Simulation summary

Cr2ReOsB2 (space group Fmm2) was studied in r²SCAN, where its mass density equals 12.94 g/cc, its energy above the convex hull of competing phases equals 67 meV per atom, its cohesive energy (E<sub>coh</sub>) equals 6.08 eV atom⁻¹ and its density of states at the Fermi energy equals 0.50 per eV per atom.
Mo<sub>2</sub>GaKO<sub>8</sub> (space group No. 147) was studied in r²SCAN, where its volume per atom equals 16 Å³ per atom.
Experiment gives NbBr5 (phase not stated) a band gap of 2.0 eV. Within HSE06, NbBr<sub>5</sub> (niobium(V) bromide) (space group No. 12) is found to have a calculated band gap of 2.4 eV.
Within GGA-PBE, Cs4EuBeTe4 (space group I222) is found to have a mass density of 4.27 g/cc and a cohesive energy (E<sub>coh</sub>) of 2.82 eV atom⁻¹.
Li4SrCaSi2 (space group R-3m) was studied in r²SCAN+rVV10, where its modulus of rigidity (G) equals 26.6 GPa and its modulus of elasticity in tension equals 65.6 GPa.
Within constrained RPA (on r²SCAN's bands without spin), Pb3Cr2O8 (space group C2/c) (bands: r2scan) is found to have a cRPA Hubbard U for the frontier d bands of 2.8 eV, an intra-atomic exchange parameter J<sub>cRPA</sub> for the frontier d states of 0.35 eV, a cRPA U/W ratio of the frontier d bands of 3.37 and a ratio of the intersite electron-transfer energy cost to the hopping-induced orbital broadening of 2.84.
Within r²SCAN, TaSnRbO<sub>5</sub> (space group No. 11) is found to have a volume per atom of 17 Å³ per atom.
Within HSEsol, ThNH (space group P63/mmc) is found to have a calculated E<sub>g</sub>^dir of 2.75 eV, a mass density of 11.30 g/cc and an energy above the convex hull of competing phases of 156 meV per atom.
NaCuZnF6 (space group R-3, no. 148) was studied in r²SCAN, where its calculated band gap equals 1.4 eV.
Within r²SCAN, BeCN<sub>2</sub> (space group No. 33) is found to have an electronic part of the relative permittivity at the r²SCAN level of 4.55.
Within r²SCAN+rVV10, HgMgBaAs<sub>2</sub> (space group No. 156) is found to have a volume per atom of 27 Å³ per atom.
Within the Hubbard-I limit (on PBEsol, with multiplets scaled to measurement), Eu<sub>2</sub>O<sub>2</sub>S (space group No. 164) is found to have a valence-band-to-4f charge-transfer energy of 2.9 eV and a lanthanide valence in the Hubbard-I approximation of 3.
LuAsO<sub>4</sub> (lutetium orthoarsenate) (space group No. 13) was studied in HSE06, where its calculated band gap equals 4.5 eV.
SrLu2O4 (space group Pnma) was studied in r²SCANh, where its volume per atom equals 14 Å³ per atom.
GaCsTeS (space group No. 71) was studied in r²SCAN, where its magnetic moment per atom equals 0.0 μB per atom.
YAgTe<sub>2</sub> (space group No. 166) was studied in HSE06, where its volume per atom equals 29 Å³ per atom.